DFT results

TaNbO5 (tantalum niobium oxide) in P2/m (-1.5% isotropic strain within the (010) plane) was studied in HSE06@PBE, where its computed lowest direct bandgap equals 3.900 eV.

Within PBE+D3(BJ), 2H-SnS2 (+1.6% biaxial strain in (0001), no Poisson relaxation) is found to have a ⟨dNN⟩ of 2.601 angstrom, a minimum first-shell distance around Sn of 2.601 angstrom and a longest center-to-vertex distance in the Sn coordination polyhedron of 2.601 angstrom.

Within LDA, BN in F-43m is found to have a volume per atom of 5.7 Å³ per atom. Measurements on it find a volume of 5.91 Å³/atom (diffraction).

Within PBE+D3(BJ), Hf2ZrS6 in P-3m1 (-0.75% biaxial strain in the (0001) plane) is found to have a computed band-gap energy of 0.70 eV.

berlinite-type GaPO4 (under uniaxial strain of -0.5% in the [11-20] direction) was studied in PBE, where its computed lowest direct bandgap equals 4.524 eV. Experimentally, unstrained GaPO4 (P3121) has a band gap of 7.1 eV.

Within r²SCAN, the Ta-V-Ru compound TaVRu2 in P4/mmm (-0.75% isotropic strain within the (001) plane) is found to have an a of 2.921 angstrom, a unit cell dimension c of 6.798 angstrom, a ρ of 12.42 g/cm³, a ⟨dNN⟩ of 2.610 angstrom, a minimum first-shell distance around Ru of 2.540 angstrom and a longest center-to-vertex distance in the Ru coordination polyhedron of 2.955 angstrom.

ordered GaSb0.75As0.25 in P-43m was studied in r²SCAN, where its ρ equals 5.469 g/cm³, its ⟨dNN⟩ equals 2.561 angstrom, its a equals 6.021 angstrom and its avg. NN distance at the As site (4 neighbors) equals 2.514 angstrom.

Within PET-OMat-S (machine-learned potential), the Mn-Fe-Pd-Ni compound MnFe2Pd4Ni5 in P4mm (remark: without LO-TO splitting) is found to have an ω_max(Γ) of 259 cm⁻¹.

TiPt2PdSi4 (titanium platinum palladium silicide) in Pm (-1.5% isotropic strain within the (001) plane) was studied in r²SCAN, where its volume per atom equals 15.0 Å³ per atom.

Within PBE, Y2Sc3AlN6 in C2/m (at 10 GPa) is found to have an a of 5.574 angstrom, a lattice parameter b of 9.555 angstrom, a unit cell dimension c of 5.551 angstrom, a ρ of 5.075 g/cm³, a ⟨dNN⟩ of 2.186 angstrom and a minimum first-shell distance around N of 2.125 angstrom.

Li3CrS4 (lithium chromium sulfide) in P-43m was studied in LDA, where its volume per atom equals 23.2 Å³ per atom.

Within PBEsol, an atomically thin sheet of BiSBr is found to have an IP of 6.71 eV.

Within r²SCAN+rVV10, Mo3ReS7Te in P3m1 (remark: doubtful: it includes the strain energy of another functional's geometry) is found to have a formation energy of -0.80 eV per atom.

Sn5Pb3O8 (tin lead oxide) in P4mm was studied in MACE-MPA-0 (machine-learned potential) (remark: doubtful: it includes the strain energy of another functional's geometry), where its formation energy equals -1.35 eV per atom.

LiAsF6 in R-3 (under uniaxial strain of -2% in the [11-20] direction) was studied in PBEsol (remark: without LO-TO splitting), where its ω_max(Γ) equals 667 cm⁻¹. In experiments on unstrained LiAsF6 (R-3), the highest zone-centre phonon is 712 cm⁻¹ (powder, infrared absorption).

Within PET-OMat-S (machine-learned potential), Ir3NiSi8 in R-3m (remark: without LO-TO splitting) is found to have an ω_max(Γ) of 371 cm⁻¹.